Q: What does HSE06@PBE give for the (001) B1 caesium chloride surface (10.3 Å thick)?
A: The theoretical band gap is 5.92 eV.
In the lab, bulk CsCl (Pm-3m) shows a band gap of 8.3 eV.